Sc6PtSe2 (P-62m) / WC (remark: doubtful: it includes the strain energy of another functional's geometry) / formation energy per atom -1.03 eV atom⁻¹
Ba3NdZn4 (P4/mmm) / mBEEF (remark: doubtful: it includes the strain energy of another functional's geometry) / formation energy per atom -0.16 eV atom⁻¹
MoCr₄In (F-43m, no. 216) / DFT-PBEsol / formation energy per atom 0.14 eV atom⁻¹
Rb₂AuNiF₆ (Fm-3m, no. 225) / DFT (r2SCAN) / formation energy per atom -2.21 eV atom⁻¹
diplatinum silicide (Pt₂Si) (P6₃/mmc, no. 194) / DFT-PBEsol / formation energy per atom -0.49 eV atom⁻¹ [experiment: Pt2Si (I4/mmm): formation enthalpy -213 kJ/mol (298 K)]
Mg₂Sc₂Pt₃ (R-3m, no. 166) / DFT (r2SCAN) / formation energy per atom -1.08 eV atom⁻¹
BiFe₂AlO₆ (P4/mmm, no. 123) / WC (remark: doubtful: it includes the strain energy of another functional's geometry) / formation energy per atom -1.10 eV atom⁻¹
Cr₂Ru₃Ga (P4/mmm, no. 123) / DFT (r2SCAN) (remark: doubtful: it includes the strain energy of another functional's geometry) / formation energy per atom -0.06 eV atom⁻¹
lanthanum scandate (LaScO₃) (Imma, no. 74) / hybrid DFT (HSE06) (remark: doubtful: it includes the strain energy of another functional's geometry) / formation energy per atom -3.72 eV atom⁻¹
Co2NiCu5 (C2/m) / DFT-PBEsol / formation energy per atom 0.15 eV atom⁻¹
Ba₃ZnS₄ (R-3c, no. 167) / hybrid DFT (HSE06) / formation energy per atom -1.94 eV atom⁻¹
calcium pyroniobate (Ca₂Nb₂O₇) (C2/m, no. 12) / SCAN (remark: doubtful: it includes the strain energy of another functional's geometry) / formation energy per atom -3.25 eV atom⁻¹ [experiment: Ca2Nb2O7 (P21): formation enthalpy -3346 kJ/mol (298.15 K)]
Ta2Co2GeSi (Pmc21) / vdW-DF2 / formation energy per atom -0.32 eV atom⁻¹
Zr₂IrNi₃ (R-3m, no. 166) / DFT-PBEsol / formation energy per atom -0.58 eV atom⁻¹
Hf₂ZrSe₄Te₂ (P-3m1, no. 164) / HSE06+D3(BJ) (remark: doubtful: it includes the strain energy of another functional's geometry) / formation energy per atom -1.34 eV atom⁻¹
ordered AlP₀.₈As₀.₂ (R-3m, no. 166) / LAK (remark: doubtful: it includes the strain energy of another functional's geometry) / formation energy per atom -0.23 eV atom⁻¹